DFT results

Within hybrid DFT (HSE06), AuLiCuPSe4 (I-4) (+1.5% axial strain along [001] at fixed cross-section) is found to have a wavenumber of the lowest-lying optical phonon at the Brillouin zone centre (negative if imaginary) of 10.59 cm^-1.
AgHg2AlTe4 (I-42m) (P = 1.5 GPa) was studied in HSEsol, where its wavenumber of the lowest-lying optical phonon at the Brillouin zone centre (negative if imaginary) equals 24.74 cm^-1.
Within DFT (LDA), BeAg2GeS4 (I-42m) is found to have a wavenumber of the lowest-lying optical phonon at the Brillouin zone centre (negative if imaginary) of 56.20 cm^-1.
Measurements on unstrained KMgF3 (Pm-3m) find a thermal conductivity of 10 W/(m K) (295 K). perovskite KMgF3 (Pm-3m) (+1.12% shear strain between [001] and [110]) was studied in DFT (r2SCAN), where its wavenumber of the lowest-lying optical phonon at the Brillouin zone centre (negative if imaginary) equals 161.3 cm^-1, its average lattice thermal conductivity at 300 K equals 7.790 W/m·K and its orientation-averaged phonon thermal conductivity at 300 K for isotopically pure material equals 7.862 W/m·K.
BeCdSn2SbAs3 (Cm) (-3.6% biaxial strain in the (001) plane, other dimensions held) was studied in SevenNet-0 (machine-learned potential), where its wavenumber of the lowest-lying optical phonon at the Brillouin zone centre (negative if imaginary) equals 35.15 cm^-1.
RbAuH2I4 (I222) (on the lattice of RbAgH2I4) was studied in optB88-vdW, where its wavenumber of the lowest-lying optical phonon at the Brillouin zone centre (negative if imaginary) equals -49.51 cm^-1.
Within DFT (r2SCAN), t-hafnium(IV) oxide is found to have a wavenumber of the lowest-lying optical phonon at the Brillouin zone centre (negative if imaginary) of 59.35 cm^-1.
Within DFT (r2SCAN), CsRbLi2Zn2O4 (C222) ([001] axis strained uniaxially by -1%) is found to have a wavenumber of the lowest-lying optical phonon at the Brillouin zone centre (negative if imaginary) of 50.07 cm^-1, a mean clamped-ion dielectric constant of 3.416 and a directionally averaged long-wavelength refractive index of 1.848.
Within DFT (r2SCAN), Sr2AlGeP (P21/m) is found to have a wavenumber of the lowest-lying optical phonon at the Brillouin zone centre (negative if imaginary) of 40.31 cm^-1, an average lattice thermal conductivity at 300 K of 1.735 W/m·K and an orientation-averaged phonon thermal conductivity at 300 K for isotopically pure material of 1.746 W/m·K.
Within DFT (r2SCAN), ScCu2Sn3 (P6/mmm) is found to have a wavenumber of the lowest-lying optical phonon at the Brillouin zone centre (negative if imaginary) of -88.41 cm^-1.
CdAgBi (P63mc) was studied in hybrid DFT (HSE06), where its wavenumber of the lowest-lying optical phonon at the Brillouin zone centre (negative if imaginary) equals 35.67 cm^-1.
GeSn4C (Cm) (at 1.5 GPa) was studied in DFT (PBEsol), where its wavenumber of the lowest-lying optical phonon at the Brillouin zone centre (negative if imaginary) equals 23.98 cm^-1.
Within MACE-MPA-0+D3(BJ) (machine-learned potential), SiH3Br (monobromosilane) (Cmc2_1) (P = 3 GPa) is found to have a wavenumber of the lowest-lying optical phonon at the Brillouin zone centre (negative if imaginary) of 78.65 cm^-1.
GeSi3 (P-3m1) was studied in hybrid DFT (HSE06), where its wavenumber of the lowest-lying optical phonon at the Brillouin zone centre (negative if imaginary) equals 69.63 cm^-1.
CuCN (copper cyanide) (R3m) (using the AgCN cell parameters) was studied in PET-MAD-S 1.6+D3(BJ) (machine-learned potential) (remark: doubtful: it relaxed to a cell whose proportions differ from the given one's by over 8%), where its wavenumber of the lowest-lying optical phonon at the Brillouin zone centre (negative if imaginary) equals 200.7 cm^-1.
Within DFT (PBEsol), Ti2CuAl3 (Cmmm) is found to have a wavenumber of the lowest-lying optical phonon at the Brillouin zone centre (negative if imaginary) of 135.2 cm^-1, an e-ph coupling constant of 0.196 and an electron mean free path λ (300 K) of 9.087 nm.
Cd3HgS3Te (Pmm2) was studied in Stillinger-Weber (force field), where its wavenumber of the lowest-lying optical phonon at the Brillouin zone centre (negative if imaginary) equals 55.78 cm^-1.
Ba3PdO4 (I4/mmm) was studied in PET-MAD-S 1.6 (machine-learned potential), where its wavenumber of the lowest-lying optical phonon at the Brillouin zone centre (negative if imaginary) equals -56.68 cm^-1.
AuCuSi (F-43m) was studied in SevenNet-l3i5 (machine-learned potential), where its wavenumber of the lowest-lying optical phonon at the Brillouin zone centre (negative if imaginary) equals 132.0 cm^-1.
Pb2ZnO3 (Immm) was studied in DFT (r2SCAN), where its wavenumber of the lowest-lying optical phonon at the Brillouin zone centre (negative if imaginary) equals -151.2 cm^-1.
Within HISS, BaMgCu (P4/nmm) (on the lattice of BaMgAu) (remark: doubtful: it relaxed to a cell whose proportions differ from the given one's by over 8%) is found to have a wavenumber of the lowest-lying optical phonon at the Brillouin zone centre (negative if imaginary) of 53.29 cm^-1.
Within MACE-MPA-0 (machine-learned potential), Ca2PtGaO6 (R-3) (P = 4 GPa) is found to have a wavenumber of the lowest-lying optical phonon at the Brillouin zone centre (negative if imaginary) of -61.80 cm^-1.
Ta2Ti (I4/mmm) was studied in DFT (r2SCAN), where its wavenumber of the lowest-lying optical phonon at the Brillouin zone centre (negative if imaginary) equals 128.5 cm^-1.
Within DFT (r2SCAN), cubic trihafnium tetranitride ([110] axis strained uniaxially by +1.5%) is found to have a wavenumber of the lowest-lying optical phonon at the Brillouin zone centre (negative if imaginary) of 88.12 cm^-1, a mean clamped-ion dielectric constant of 10.05 and a directionally averaged long-wavelength refractive index of 3.170.